Ba2ZnGe2OS6 (P-421m): calculated and measured properties

Density. Experiment gives 3.85 g/cm³ (tetragonal, calculated from X-ray cell) and 3.74 g/cm³ (tetragonal, directly measured density). Calculations give 3.89 g/cm³ with r²SCAN+rVV10 and 3.82 g/cm³ with r²SCAN.

Volume. Experiment gives 24.96 Å³/atom (diffraction). Calculations give 24.66 Å³/atom with r²SCAN+rVV10 and 25.1 Å³/atom with r²SCAN.